* Ba2CrRuO6 (P-3m1): r2SCAN+U average volume per atom 14 Å3/atom
* Ac2NiCrO6 (I4/m): r2SCAN+U average volume per atom 12 Å3/atom
* rock-salt ScSb (Fm-3m): r²SCAN average volume per atom 25 Å3/atom; vs experiment: volume 25.14 Å³/atom (diffraction)
* CrMnSb2 (Pmma): GGA-PBE average volume per atom 20 Å3/atom
* WMoTe4 (P-6m2): r²SCAN average volume per atom 27 Å3/atom
* GdMg8Ag (P2_1/m): r²SCAN average volume per atom 23 Å3/atom
* BaLa2ThSe6 (Pmc2_1): r2SCAN+rVV10 average volume per atom 29 Å3/atom
* BiTh2O5 (C2/m): GGA-PBE average volume per atom 16 Å3/atom